DFT results

With rVV10, we obtain for Mo<sub>2</sub>Se<sub>8</sub>VZr in P-3m1 a theoretical energy gap of 0.00 eV.

With PBE, we obtain for Co<sub>2</sub>FeMn in Cmm2 a volume per atom of 11.3 Å3/atom.

With PET-OMat-S (machine-learned potential), we obtain for N<sub>6</sub>NbTa<sub>5</sub> in Imm2 (under biaxial strain of +1.6% in the (001) plane, other dimensions fixed) an E<sub>strain</sub> of 13.35 meV per atom and an average in-plane stress (σ<sub>xx</sub> + σ<sub>yy</sub>)/2 (tensile > 0) of 11.20 GPa.

Calculations on Ga<sub>2</sub>PSb in P-4m2 with PBEsol yield a mass density of 5.055 g cm⁻³, a mean distance to the closest neighbouring atom of 2.457 Å, an a-axis length of 4.077 Å, a unit cell dimension c of 5.775 Å and an average distance from the Ga site to its 4 nearest neighbors of 2.501 Å.

With PBE, we obtain for CdH<sub>2</sub>SnSr in P3m1 (remark: doubtful: it includes the strain energy of another functional's geometry) a formation energy from the elements of -0.27 eV atom⁻¹.

Calculations on lithium zinc thiophosphate in I-4 with PBEsol (remark: without LO-TO splitting) yield a top zone-centre optical mode of 545 cm^-1.

Experimentally, GeO2 (P42/mnm) has a band gap of 4.6 eV (rutile, single crystal, spectroscopic ellipsometry). With r²SCANh, we obtain for tetragonal germanium(IV) oxide a theoretical smallest direct gap of 3.288 eV.

Calculations on Al<sub>6</sub>Cu<sub>2</sub>Ru in Fmmm with PBE (remark: doubtful) yield an electronic density of states near the Fermi level (within about 0.4 eV) of 0.450 states/eV per atom.